First-principles data

crystal; space group; case; functional; remark; result; experimental value
naphthalene (C10H8); -; at a pressure of 0.5 GPa; MACE-MPA-0+D3(BJ) (machine-learned potential); doubtful: it relaxed to a cell whose proportions differ from the given one's by over 8%; volume per atom 9 Å³ per atom; C10H8 (P21/c) at ambient pressure: volume = 9.51 Å³/atom (293 K, diffraction)
hexagonal ScAuGa; #189; -; LDA; -; D(E) averaged from about 0.2 eV below to about 0.2 eV above E_F 0.266 states/eV per atom; -
rhombohedral YZr2Au4Zn; #166; -; r2SCAN; -; "ρ 11.62 g/cm3; mean nearest-neighbour (NN) spacing 2.793 Å; a-axis length 4.736 Å; unit cell dimension c 24.82 Å; Au-site bond length averaged over the 14 nearest neighbours 3.182 Å"; -
tetragonal Cu3AgPd5; #119; -; PET-OMAD-S (machine-learned potential); -; volume per atom 16 Å³ per atom; -
Ni3Cu7; C2/m; -; r2SCAN; -; formation energy per atom 0.0 eV per atom; -
tetragonal TiNb2WCo2; #107; (001)-plane biaxial strain: -1.5%; SOGGA; -; D(E) averaged from about 0.4 eV below to about 0.4 eV above E_F 1.118 states/eV per atom; -
quaternary Heusler CrFeCoGe; F-43m; -0.8% biaxial strain in the (001) plane; LDA; -; "orbital part of the moment on the most strongly magnetic element -0.008 μB; E_strained − E_unstrained 0.471 meV per atom; mean in-plane stress σ_∥ (positive = tensile) -0.814 GPa"; -
triclinic C10H3Br2Cl2IN2; #1; -; LDA; doubtful; conduction-band effective mass 5.35 m_0; -
trigonal Mg2TaSe3; #164; -; HSE06; -; calculated energy band gap 0.0 eV; -
monoclinic Sn2Sb2Te3S2; #8; (100)-plane biaxial strain: -3%; r2SCAN; -; "a-axis length 13.70 Å; b 5.833 Å; unit cell dimension c 9.357 Å; ρ 5.680 g/cm3; mean nearest-neighbour (NN) spacing 2.753 Å; shortest bond length from Sn to its first coordination sphere 2.568 Å"; -
tetragonal Hg3SeTe2; #119; at a pressure of 4 GPa; PBEsol; -; volumetric change -7.089 %; -
cubic SiH4; #217; -; HSE06+D3; -; "calculated min. direct gap 8.345 eV; c11 3.23 GPa; c12 3.31 GPa; c44 3.71 GPa"; -